When orthorhombic ordered Sr₀.₅Ca₀.₅PbO₃ (space group Pmc2₁) is calculated with r2SCAN, the calculated band gap is 1.11 eV. When 4H(a)-tantalum diselenide (-1% biaxial strain in the (0001) plane) is calculated with rVV10, the DOS within ~0.4 eV of EF is 0.678 states/eV per atom, the strain energy per atom is 2.728 meV atom⁻¹ and the mean in-plane stress (negative in compression) is -1.998 GPa. When tetragonal KLaTi₂O₆ (space group P4/mmm) is calculated with SevenNet-0 (machine-learned potential), the ΔHf is -3.09 eV atom⁻¹. We ran PBEsol on tetragonal Cu₂Ag₂Al (space group I4/mmm) (remark: without LO-TO splitting) and found that its highest Γ-point phonon frequency is 283 cm-1. We ran PBEsol+D3 on monoclinic NO2 (space group P21/c) (at 4 GPa) and found that its lowest optical phonon frequency at Γ (imaginary shown as negative) is 63.82 cm-1. When rhombohedral ordered Cs₀.₅K₀.₅Br (space group R-3m) (at 2 GPa) is calculated with HSE06, the unit-cell parameter a is 4.722 Å, the c is 23.68 Å, the volumetric mass density is 3.615 g/cm^3, the average nearest-neighbor distance is 3.306 Å, the shortest K–neighbor distance in the first coordination shell is 3.241 Å and the longest K–X distance (X = first-shell neighbor) is 3.241 Å. When half-Heusler NbRhSn (+1.5% uniaxial strain along [111], other dimensions held) is calculated with PBEsol, the calculated band gap is 0.68 eV. We ran r2SCAN on tetragonal Sr₂Ag (space group I4/mcm) and found that its volumetric mass density is 4.099 g/cm^3, its average nearest-neighbor distance is 3.430 Å, its unit-cell parameter a is 7.910 Å, its c is 7.331 Å and its average distance from the Sr site to its 4 nearest neighbors is 3.430 Å. When hexagonal ordered In₀.₅Ga₀.₅ (space group P-6m2) is calculated with PBEsol, the DOS within ~0.2 eV of EF is 0.438 states/eV per atom, the Fermi-surface average of vF is 13.56 10⁵ m/s, the Drude plasma energy ħω_p averaged over directions is 10.51 eV, the ħω_p,ab is 10.23 eV, the intraband plasma frequency ωp (E ∥ c) is 11.05 eV and the (ρλ)_avg over directions is 6.691 10⁻¹⁶ Ω m². We ran LDA on tetragonal beryllium selenide (space group P4/nmm) (remark: without LO-TO splitting) and found that its highest Γ-point phonon frequency is 621 cm-1. Measurements on BeSe (F-43m) find a highest zone-centre phonon of 501 cm⁻¹ (film, Raman scattering). We ran sX-LDA on trigonal In₂AlNAs₂ (space group P3m1) and found that its calculated band gap is 0.00 eV. We ran PBEsol on monoclinic Rh₂CuAl₅ (space group Pm) and found that its lowest optical phonon frequency at Γ (imaginary shown as negative) is 92.05 cm-1, its electron-phonon mass enhancement parameter λ is 0.251 and its electron mean free path (EMFP) at 300 K is 11.75 nm. When MnP-type PtGe (space group Pnma) is calculated with PBEsol, the unit-cell parameter a is 5.733 Å, the unit cell dimension b is 3.706 Å, the c is 6.091 Å, the volumetric mass density is 13.74 g/cm^3, the average nearest-neighbor distance is 2.484 Å and the average distance from Ge to its 6 nearest neighbors is 2.582 Å. In the lab, it shows a = 5.732, b = 3.701, c = 6.088 Å (diffraction, on the paper's own axes). When monoclinic PdSnS₄ (space group C2/m) is calculated with rVV10, the lowest optical phonon frequency at Γ (imaginary shown as negative) is 101.9 cm-1. We ran PET-OMAD-S (machine-learned potential) on orthorhombic SrAg₂GaAl (space group Imm2) (remark: doubtful: it relaxed to a cell whose proportions differ from the given one's by over 8%) and found that its volume is 21.3 A^3/atom. We ran mBEEF on ScZn2Sb (space group I4/mmm) and found that its DOS within ~0.2 eV of EF is 0.569 states/eV per atom and its Fermi-surface average of vF is 6.248 10⁵ m/s. We ran LDA on Mg3CdO4 (space group Pmmm) and found that its calculated band gap is 1.93 eV. When A15 V₃Pb (space group Pm-3n) is calculated with PBEsol (remark: without LO-TO splitting), the highest Γ-point phonon frequency is 241 cm-1. When monoclinic RbKPb₂S₃ (space group Cm) is calculated with BEEF-vdW, the conduction-band effective mass is 0.72 m_e. When tetragonal V₂Ru₃Zn (space group P4/mmm) is calculated with PBEsol, the volume is 13.1 A^3/atom. When rhombohedral ordered In₀.₁₂₅Ga₀.₃₇₅Al₀.₅N (space group R3m) is calculated with r2SCAN, the static k value is 9.3. When CsCuCl2 (space group R-3m) is calculated with HSE06, the calculated band gap is 4.77 eV. We ran PBEsol on tetragonal BeZnGe₂N₄ (space group I-4) (at 4.5 GPa) and found that its volume is 10.0 A^3/atom. We ran r2SCAN on tetragonal SrMnSn (space group P4/nmm) (on the lattice of BaMnSn) and found that its maximum local spin moment is 4.426 Bohr magnetons.